formula, symmetry, system, functional, remark, result, experiment
Cd3Te2F2, P42/nmc, -, r²SCAN+rVV10, -, formation energy -1.3 eV/atom, -
Ru2BaO6, P-31m, -, DFT (r2SCAN), -, magnetic moment 0.0 μB/atom, -
CoLa2, Pnma, -, DFT (r2SCAN), -, formation energy 0.0 eV/atom, -
AlGaSe3, Cmc2_1, -, r²SCAN+rVV10, -, theoretical band gap 2.2 eV, -
layered LiCrO2, R-3m, -, DFT (r2SCAN), -, formation energy -2.4 eV/atom, -
Nb2FeAl3, P63/mmc, -, DFT (r2SCAN), -, formation energy -0.4 eV/atom, -
RbBaBiTeO6, F-43m, -, r²SCAN+rVV10, -, density 7.14 g/cm³; energy above competing phases -8 meV/atom; cohesive energy 4.38 eV/atom, -
ScCsTeSe, P-3m1, -, r²SCANh, -, theoretical least direct gap 1.76 eV; theoretical band gap with spin-orbit coupling 0.93 eV; density 4.92 g/cm³; energy above competing phases 34 meV/atom, -
Ti2HfSi6, Cmcm, (010)-oriented surface, DFT (r2SCAN), -, work function 4.2 eV, -
Co2RuAl3, P-3m1, "(10-12) surface, no spin", DFT (r2SCAN), -, surface energy 2.6 J/m2, -
Co5Mg2SiB2, P4/mbm, "(111)-oriented surface, without spin polarization", DFT (r2SCAN), -, work function 4.1 eV, -
CdMg2TeSe2, Imm2, -, r²SCAN+rVV10, -, formation energy -1.1 eV/atom, -
SnPd6Th, Fm-3m, -, DFT (r2SCAN), -, volume 17 Å³/atom, -
VAg2KO4, I4/mcm, -, hybrid DFT (HSE06), -, theoretical least direct gap 3.15 eV, -
Nb2AuB3, Cmcm, -, DFT (r2SCAN), -, bulk modulus 234 GPa, -
Mg2SbI, I-42d, -, "HSE06 with spin-orbit coupling where it matters, at 300 K", -, density-of-states mass of the holes in HSE06 5.26 mₑ, -
Ag2ZnSiSe4, I-4, (121) surface, DFT (r2SCAN), -, surface energy 0.4 J/m2, -
LiMgMn2Te4, I-4, (103) surface, DFT (r2SCAN), -, surface energy 0.3 J/m2, -
ZnCdHg2S4, I-42m, -, r²SCAN+rVV10, -, elongation of the equilibrium shape 1; flatness of the equilibrium shape 1.34; share of the equilibrium shape on its main form of face 47 %; mean surface energy of the equilibrium shape 0.46 J/m²; formation energy of a 5 nm particle -0.445 eV per atom; sphericity of the equilibrium shape 0.90, -
SnCaN2, R-3m, -, hybrid DFT (HSE06), -, theoretical band gap 2.8 eV, band gap = 2.3 eV (UV-vis diffuse reflectance)
MgCaTe2, P-3m1, -, "HSE06 with spin-orbit coupling where it matters, at 300 K", -, density-of-states mass of the holes in HSE06 0.65 mₑ, -
ScCaSe2, R-3m, -, DFT (PBEsol), -, formation energy -1.8 eV/atom, -
TaRuSb, F-43m, -, hybrid DFT (HSE06), -, theoretical band gap 1.3 eV, -
SnGe3O6, R3, -, DFT (r2SCAN), -, density 4.93 g/cm³; energy above competing phases 38 meV/atom; cohesive energy 4.81 eV/atom, -
Sn3AlNi4TaHf3, P-42m, -, DFT (r2SCAN), -, formation energy -0.6 eV/atom, -
Be4MgSe2S3, Imm2, -, hybrid DFT (HSE06), or more, "hole mass in HSE06, in the heaviest direction 50 mₑ", -
InAcO3, Pnma, "element: O, temperature: 1200, vacancies: 2", "PET-MAD corrected by r²SCAN, by classical dynamics", -, "log10 of O's tracer diffusion coefficient (or its upper limit) at 1200 K with 2% of its sites empty, in dynamics under a potential corrected by DFT -6.91 cm²/s; log ionic conductivity of O (or its upper limit) at 1200 K with 2% of its sites empty -1.33 log₁₀ of S/cm", -
NiCaSi2, Cmcm, -, DFT (PBEsol), -, density 3.93 g/cm³; states at Fermi level 0.41 per eV per atom, -
Mo6CuLi11O24, P1, -, hybrid DFT (HSE06), -, theoretical least direct gap 3.60 eV; theoretical band gap with spin-orbit coupling 3.54 eV; energy above competing phases 4 meV/atom, -
Cu4Ir2Cs2P5, I4/mmm, -, DFT (PBEsol), -, density 6.91 g/cm³; energy above competing phases 97 meV/atom; states at Fermi level 0.35 per eV per atom, -
LaBr2, P-3m1, -, hybrid DFT (HSE06), -, theoretical band gap 0.0 eV, -
SrCaS2O8, Amm2, -, r²SCAN+rVV10, -, volume 13 Å³/atom, -